Computed values

DFT-r2SCAN gives bcc Ru (remark: doubtful: the cell is unstable against strain in DFT) an elastic stiffness coefficient c11 of 60.85 GPa, an elastic stiffness coefficient c12 of 431.4 GPa and an elastic stiffness coefficient c44 of 186.2 GPa.

GW (G₀W₀@PBE) gives hexagonal LaCl3 a computed smallest valence-to-conduction band gap at the same k-point of 7.115 eV. Experimentally, it has an optical gap of 6.53 eV (10 K, luminescence excitation spectrum).

DFT-PBE gives Ni2SbBr in P-4m2 a computed band-gap energy of 0.0 eV.

DFT-HSE06 predicts that Sr2InSbO6 in P4/mmm (on the lattice of Ba2InSbO6) (remark: doubtful: the step to a band edge, which was taken from another method's bands, may not hold here) has a computed smallest valence-to-conduction band gap at the same k-point of 2.651 eV. Experiment gives Sr2InSbO6 (P21/c) an optical gap of 4.0 eV (roughly, leaving aside a weak absorption at lower energies, at room temperature, by diffuse reflectance, on a powder).

DFT-PBE gives the Mg-Y-Sc-Ru compound MgY4ScRu2 in R-3m a mean atomic volume of 23 Å^3/atom.

DFT (LDA) predicts that Li3PSeS3 in Amm2 (remark: doubtful) has an effective mass of electrons of 0.84 m₀.

DFT-r2SCAN predicts that the lanthanum yttrium gallium oxide LaYGa2O6 in P4/mmm (remark: doubtful: it includes the strain energy of another functional's geometry) has a formation enthalpy of -2.9 eV atom⁻¹.

MACE-MPA-0 (machine-learned potential) gives In2Al5AsSb4P2 in Cm (-1% uniaxial strain along [100]) a mean atomic volume of 27 Å^3/atom.

DFT-PBEsol predicts that GeSi5N8 in Pm (+1% biaxial strain in the (010) plane) has an a of 7.755 Å, a lattice parameter b of 2.927 Å, a lattice parameter c of 7.778 Å, a density of 3.523 g cm⁻³, a mean NN distance of 1.751 Å and a shortest Si–neighbor distance in the first coordination shell of 1.731 Å.

PBE+U gives the cobalt niobium oxide Co3Nb4O13 in R3m a net magnetization of 0.5 μB/atom.

WC predicts that the cobalt niobium oxide CoNbO4 in Cmmm (at 15 GPa) has a computed band-gap energy of 0.0 eV.

DFT-PBE gives AlBN2 in P3m1 (at 8 GPa) a computed smallest valence-to-conduction band gap at the same k-point of 5.278 eV.

DFT-r2SCAN predicts that the strontium zinc germanide SrZn2Ge2 in I4/mmm (+1% biaxial strain in the (001) plane) has an electronic density of states near the Fermi level (within about 0.2 eV) of 0.174 states/eV per atom, a strain-induced change in total energy of 1.249 meV atom⁻¹ and an average in-plane stress (tensile positive) of 1.090 GPa.

DFT (LDA) gives Sn4SSe7 in P3m1 an electronic density of states near the Fermi level (within about 0.4 eV) of 0.401 states/eV per atom.

DFT-PBE predicts that rock-salt TiN in Fm-3m (-3.6% uniaxial strain along [111], other dimensions held) has a mean NN distance of 2.099 Å, a shortest Ti–neighbor distance in the first coordination shell of 2.099 Å and a d_max from Ti to its first coordination shell of 2.099 Å.

SevenNet-0 (machine-learned potential) predicts that the indium aluminum nitride In2AlN3 in Cmc21 (+1.5% biaxial strain in the (100) plane) has a mean atomic volume of 14 Å^3/atom.

rev-vdW-DF2 predicts that Ge2TiSbTe5 in P3m1 (-3% uniaxial strain along [11-20]) has an a of 4.138 Å, a lattice parameter c of 17.23 Å, a density of 6.312 g cm⁻³, a mean NN distance of 2.862 Å, a shortest Te–neighbor distance in the first coordination shell of 2.819 Å and a d_max from Te to its first coordination shell of 3.137 Å.

DFT-PBE predicts that the lanthanum yttrium lutetium oxide LaY2LuO6 in P3m1 (+1.5% uniaxial strain along [0001]) has an average strain perpendicular to the loading direction of -0.371 %.

DFT-PBE gives Mg2Zn3S4Se in R3m (+1.5% uniaxial strain along [11-20]) an average strain perpendicular to the loading direction of -0.454 %.

DFT-PBE predicts that MnZn3 in P4/mmm (+2.25% biaxial strain in the (100) plane, other dimensions held) (remark: doubtful) has a strain-induced change in total energy of 8.198 meV atom⁻¹.

MACE-MPA-0 (machine-learned potential) gives the yttrium aluminum oxide YAlO3 in R3 an incompressibility of 151 GPa. When YAlO3 (GdFeO3-type perovskite, Pnma) is measured, the bulk modulus is 192 GPa (isothermal, from high-pressure compression).

DFT-PBE predicts that the scandium indium nitride Sc3InN4 in R-3m (+1.6% biaxial strain in the (0001) plane, other dimensions held) has an effective mass of electrons of 0.45 m₀.

DFT-PBEsol gives the strontium gallium vanadium oxide Sr2GaVO6 in P4/mmm a mean atomic volume of 11 Å^3/atom.

MACE-MPA-0 (machine-learned potential) gives Ba2ZnN2 in I4/mmm (-2% biaxial strain in the (100) plane) a strain-induced change in total energy of 6.484 meV atom⁻¹ and an average in-plane stress (tensile positive) of -2.311 GPa.

GLLB-SC gives TiSiO4 in Cmmm (at 5 GPa) a harmonic mean of the directional hole effective masses of 2.172 m₀.

DFT-r2SCAN predicts that rock-salt ScN has a computed smallest valence-to-conduction band gap at the same k-point of 1.293 eV. In the lab, ScN (Fm-3m) shows a smallest direct gap of 2.1 eV (rock-salt).

MACE-MPA-0 (machine-learned potential) predicts that the Hf-Zr-Cr compound HfZr2Cr in Pmmm (-3% biaxial strain in the (010) plane, other dimensions held) has a strain-induced change in total energy of 24.15 meV atom⁻¹ and an average in-plane stress (tensile positive) of -6.309 GPa.

DFT-PBEsol predicts that the indium gallium phosphide In2GaP3 in I-4m2 has a formation enthalpy of -0.2 eV atom⁻¹.

DFT-PBE predicts that the barium calcium ruthenium oxide BaCaRu2O6 in Amm2 has a net magnetization of 0.4 μB/atom.

DFT (LDA) predicts that anti-CdI2-type Ag2F has an electronic density of states near the Fermi level (within about 0.2 eV) of 0.122 states/eV per atom.

DFT-PBEsol gives 3C-SiC in F-43m (+1% biaxial strain in the (111) plane) a mean atomic volume of 11 Å^3/atom. In the lab, unstrained SiC (F-43m) shows a volume of 10.35 Å³/atom (diffraction).

DFT-r2SCAN predicts that Al3PAs2 in Imm2 (remark: doubtful) has an effective mass of electrons of 0.32 m₀.